Simulation summary

According to r2SCAN meta-GGA, LuCo₃B₂ (#191) has a volume of 10.4 Å³ per atom. Experimentally, LuCo3B2 (P6/mmm) has a volume of 10.77 Å³/atom (diffraction). At the r2SCAN+rVV10 level, Y₄PtPTe₂ (#10) shows a mean interband ε2 from 800 to 2500 nm of 14. According to r2SCAN meta-GGA, La₂Ir₅P₃ (#72) has a volume of 17.4 Å³ per atom. At the r2SCAN meta-GGA level, SrRh4B4 (P42/n) shows a reflectance (450 nm) of 48 %, a reflectance (550 nm) of 49 %, a reflectance (633 nm) of 49 % and a reflectance (650 nm) of 49 %. At the r2SCAN meta-GGA level, lithium hexafluorozirconate (Li₂ZrF₆) (#15) shows a shear modulus of 38.4 GPa, a Young's modulus of 98.6 GPa, a Poisson ratio of 0.28, a density of 3.98 g/cm³, a hydrostatic bulk modulus of 73.9 GPa and a universal anisotropy index of 1.2. According to r2SCAN+rVV10, ordered Cs₀.₅K₀.₅Po (#187) has an energy of formation of -0.86 eV per atom. According to r2SCAN+rVV10, Rb4Ce3BiS8 (R-3m) has an energy above hull of 0.0 meV/atom, a cohesive energy of 4.55 eV/atom, a density of 4.35 g/cm³ and a formation energy with spin-orbit coupling of -1.807 eV/atom. According to r2SCAN+U+rVV10, TlNiAsBr₆ (#149) has a sizes of spin moments (with spin-orbit coupling, Ni) of 1.63 μB.